Computed values

Compound & Symmetry & measured & Method & Mean atomic volume [Å3/atom] \\
\hline
NO2ClF2 & P-1 & - & r²SCAN+D4 & 16.2 \\
BiNbO4 (bismuth orthoniobate) & P2_1 & BiNbO4 (P-1): volume = 13.55 Å³/atom (diffraction) & r²SCAN+D3 & 13.7 \\
hexagonal perovskite caesium magnesium chloride & - & - & DFT-r2SCAN & 28.5 \\
NaCa2N & P6_3/mmc & - & DFT-r2SCAN & 26.8 \\